First-principles data

wurtz-stannite MgCu<sub>2</sub>SiSe<sub>4</sub>, under biaxial strain of +1.5% in the (010) plane by MACE-MPA-0 (machine-learned potential) => strain energy per atom 2.561 meV atom⁻¹, average in-plane normal stress (+ tensile, − compressive) 1.212 GPa
LaRuRhPt<sub>3</sub> (Imma, No. 74) by SevenNet-l3i5 (machine-learned potential) => compression modulus 186 GPa
Ba<sub>2</sub>CaTaO<sub>6</sub> (C2/m, No. 12), under biaxial strain of -0.5% in the (001) plane by DFT-PBEsol => density of electronic states g(E) within roughly 0.2 eV on either side of the Fermi level 0.964 states/eV per atom, strain energy per atom 0.437 meV atom⁻¹, average in-plane normal stress (+ tensile, − compressive) -0.817 GPa
CsVCl<sub>6</sub> (F-43m, No. 216) by rev-vdW-DF2 (remark: doubtful: it includes the strain energy of another functional's geometry) => total-energy difference E − E_R-3m 10.47 meV atom⁻¹
Ta<sub>2</sub>B (I4/mcm, No. 140), [100] axis strained uniaxially by +3% by DFT-r2SCAN => unit-cell edge length c 4.828 angstrom, mass density 14.89 g cm⁻³, mean nearest-neighbor separation 2.460 angstrom, distance from tantalum to the closest atom in its first coordination shell 2.483 angstrom, longest Ta–X distance (X = first-shell neighbor) 3.135 angstrom, mean transverse strain ε<sub>trans</sub> -0.593 % [observed: unstrained Ta2B (CuAl2 type (C16), I4/mcm): a = 5.78, c = 4.86 Å; unstrained Ta2B (tetragonal, I4/mcm): density 15.21 g/cm³ (theoretical density from lattice)]
ordered HgSe<sub>0.5</sub>Te<sub>0.5</sub> (I-42m, No. 121) by SCAN+rVV10 (remark: doubtful: it includes the strain energy of another functional's geometry) => formation energy from the elements -0.15 eV/atom
NaBaP (F-43m, No. 216) by DFT-r2SCAN => median photon energy hν for optical transitions 3.994 eV
Y<sub>6</sub>In<sub>2</sub>O (Fm-3m, No. 225) by DFT-r2SCAN => formation energy from the elements -1.02 eV/atom
cubic Laves phase ErAl<sub>2</sub>, (001)-plane biaxial strain: +2.4%, cell clamped out of plane by DFT-PBEsol => mean nearest-neighbor separation 2.933 angstrom, distance from erbium to the closest atom in its first coordination shell 3.237 angstrom, longest Er–X distance (X = first-shell neighbor) 3.420 angstrom
Cu<sub>4</sub>AgAl<sub>5</sub> (P4/mmm, No. 123), [110] axis strained uniaxially by +1.2% by HSEsol => density of electronic states g(E) within roughly 0.2 eV on either side of the Fermi level 0.252 states/eV per atom, strain energy per atom 1.029 meV atom⁻¹, axial stress under uniaxial loading (tensile positive) 1.974 GPa
ordered Sr<sub>0.5</sub>Ca<sub>0.5</sub>Y<sub>2</sub>O<sub>4</sub> (Amm2, No. 38), under biaxial strain of -2.4% in the (001) plane by PET-OMAD-S (machine-learned potential) => mean atomic volume 13.7 Å³/atom
UO<sub>3</sub> (P2<sub>1</sub>2<sub>1</sub>2<sub>1</sub>, No. 19), applied [100]–[010] shear of +5.4% by DFT-HSE06 => calculated lowest direct bandgap 3.839 eV [observed: unstrained UO3 (P21): band gap 2.17 eV (experimental value quoted from Idriss)]
Na<sub>2</sub>NiCuAs<sub>2</sub> (P-6m2, No. 187) by RPA@r2SCAN (remark: doubtful: it includes the strain energy of another functional's geometry) => formation energy from the elements -0.25 eV/atom
Ag<sub>4</sub>Al<sub>3</sub> (I4mm, No. 107), under biaxial strain of +2.4% in the (001) plane by DFT-r2SCAN => mean atomic volume 16.8 Å³/atom
Rh<sub>2</sub>Ga<sub>2</sub>Sn (P-3m1, No. 164) by HISS => mean atomic volume 16.6 Å³/atom
GaB2NAs2 (P3m1) by DFT-HSE06 => calculated lowest direct bandgap 0.827 eV, modulus of rigidity (Hill average) 121.0 GPa, VRH Young's modulus 286.0 GPa, C11 335.2 GPa, C12 61.29 GPa, C13 47.47 GPa